Computed values

Within r²SCAN+rVV10, TlAc2CuSe4 (I-42d) is found to have a V/N of 28 A^3/atom.

Ag2Co2SnSe5 (C2) was studied in r2SCAN, where its V/N equals 25 A^3/atom.

Within r²SCAN+U, KCrCl3 (C2/c) is found to have a V/N of 25 A^3/atom.

Within r2SCAN, Fe6PtAl (R-3m) is found to have a V/N of 13 A^3/atom.

Within r²SCAN+rVV10, ZnCrS2 (I2_12_12_1) is found to have a V/N of 20 A^3/atom.

Within PBE, TaO (Pm-3m) (spin polarization neglected) is found to have a V/N of 13 A^3/atom. In experiments on TaO (Fm-3m), the volume is 10.50 Å³/atom (diffraction).

CeRuAg2 (P4/nmm) was studied in PBE, where its V/N equals 20 A^3/atom.

Within r2SCAN, CrO3 (Ama2) (spin polarization neglected) is found to have a V/N of 15 A^3/atom. When CrO3 (Ama2) is measured, the volume is 14.71 Å³/atom (diffraction).

Within r²SCAN+U, Mg5Ni2O8 (P-1) is found to have a V/N of 10 A^3/atom.

Hf(CN2)2 (Pn-3m) was studied in PBE, where its V/N equals 30 A^3/atom.

Er2O2Se (P-3m1) was studied in PBE, where its V/N equals 17 A^3/atom. When Er2O2Se (P-3m1) is measured, the volume is 16.79 Å³/atom (diffraction).

Within PBE, BaEuTe2 (R-3m) is found to have a V/N of 39 A^3/atom.